1. CsRbTe (P4/nmm, no. 129), under biaxial strain of -1.5% in the (001) plane: PBEsol+D3(BJ)-ATM cell volume per atom 49.3 Å³ per atom
2. Mn<sub>3</sub>PtC (P-4m2, no. 115): GGA-PBEsol N(E) within ~0.4 eV of E<sub>F</sub> 0.734 states/eV per atom, Hill-averaged shear modulus G<sub>H</sub> 111.8 GPa, Young's modulus E in the Hill approximation 278.8 GPa, elastic stiffness c11 382.8 GPa, elastic stiffness c12 73.79 GPa, elastic stiffness c13 92.23 GPa
3. Rb<sub>3</sub>VSe<sub>4</sub> (I-43m, no. 217): r2SCAN+SOC effective mass of electrons 1.20 m_e
4. Zr<sub>2</sub>Al (I4/mmm, no. 139): GGA-PBEsol cell volume per atom 20.1 Å³ per atom
5. HfRuIr<sub>6</sub> (P4/mmm, no. 123): AM05 N(E) within ~0.2 eV of E<sub>F</sub> 0.789 states/eV per atom
6. Rb<sub>2</sub>NbMnF<sub>6</sub> (Fm-3m, no. 225): HSE D<sub>calc</sub> 4.420 g/cm3, average nearest-neighbor distance 2.316 Å, a 8.664 Å, average of the 6 shortest interatomic distances from the Nb site 2.215 Å
7. Ga3AlN4 (P3m1), +2.4% biaxial strain in the (0001) plane: HSE theoretical E<sub>g</sub>^dir 3.358 eV; vs lab value: Ga3AlN4 (alloy, P63mc): band gap = 3.95 eV (film, 106 nm, 300 K, spectroscopic ellipsometry)
8. rhombohedral BaTiO<sub>3</sub>, uniaxial [1-100] strain of -2.4%: PET-OMat-S+D3(BJ) (machine-learned potential) cell volume per atom 13.0 Å³ per atom; vs lab value: unstrained BaTiO3 (R3m): volume = 12.83 Å³/atom (diffraction)
9. CdGa<sub>4</sub>P<sub>4</sub>S (R3m, no. 160): GGA-PBEsol θ<sub>D</sub>^el 380.0 K
10. Cs<sub>3</sub>TaS<sub>2</sub>Se<sub>2</sub> (Fmm2, no. 42), under biaxial strain of +1% in the (001) plane: r²SCAN (remark: without LO-TO splitting) highest phonon wavenumber at q = 0 (without LO–TO splitting) 430 cm⁻¹
11. V<sub>2</sub>Co<sub>3</sub> (I4/mmm, no. 139): MS-B86bl net magnetic moment μ 0.35 μB/atom
12. Ti4MoCu3 (P4/mmm): SevenNet-l3i5 (machine-learned potential) wavenumber of the lowest-lying optical phonon at the Brillouin zone centre (negative if imaginary) 73.92 cm⁻¹
13. BaPdGe<sub>2</sub> (R-3m, no. 166): GGA-PBEsol elastic stiffness c13 41.38 GPa, elastic stiffness c33 87.93 GPa, elastic stiffness c44 39.16 GPa, polarization-averaged intraband plasma energy 4.047 eV, intraband plasma frequency ω<sub>p</sub> (E ∥ ab) 4.488 eV, intraband plasma frequency ω<sub>p</sub> (E ∥ c) 2.974 eV
14. SrZrPt2Zn2 (P-3m1): HSE cell volume per atom 21.0 Å³ per atom
15. NaAgC2N2 (R-3m): GAM ε<sub>∞</sub> (isotropic average) 2.652, zero-frequency electronic refractive index (directional average) 1.629, n<sub>e</sub> − n<sub>o</sub> 0.176
16. VW (Pm-3m, no. 221): HISS theoretical band gap 0.00 eV
17. Ba2RuCdO6 (C2/m): r²SCAN net magnetic moment μ 0.20 μB/atom
18. Na<sub>3</sub>H<sub>2</sub>F (Immm, no. 71): GGA-PBEsol formation enthalpy -1.04 eV/atom
19. AgSn<sub>2</sub> (Fm-3m, no. 225), under biaxial strain of -0.8% in the (111) plane: r²SCAN (remark: without LO-TO splitting) highest phonon wavenumber at q = 0 (without LO–TO splitting) 115 cm⁻¹
20. HfZrIn (P4/nmm): MACE-MPA-0 (machine-learned potential) formation enthalpy -0.12 eV/atom
21. TaNb<sub>2</sub>W<sub>2</sub>Mo (Cmmm, no. 65): HSE (remark: without LO-TO splitting) highest phonon wavenumber at q = 0 (without LO–TO splitting) 233 cm⁻¹
22. SrAg<sub>4</sub>P<sub>2</sub> (R-3m, no. 166): PET-MAD-S 1.6 (machine-learned potential) elastic stiffness c44 19.23 GPa, Hill-averaged Poisson ratio 0.348, aggregate compressional wave velocity V<sub>P</sub> 3.679 km s⁻¹, shear sound speed (polycrystalline) 1.775 km s⁻¹, θ<sub>D</sub>^el 218.5 K
23. La<sub>4</sub>Zn<sub>4</sub>AsP<sub>3</sub> (Imm2, no. 44): PET-OMat-S (machine-learned potential) B<sub>0</sub> 75 GPa
24. KLiAl2Si2 (P4mm): HSE theoretical band gap 0.00 eV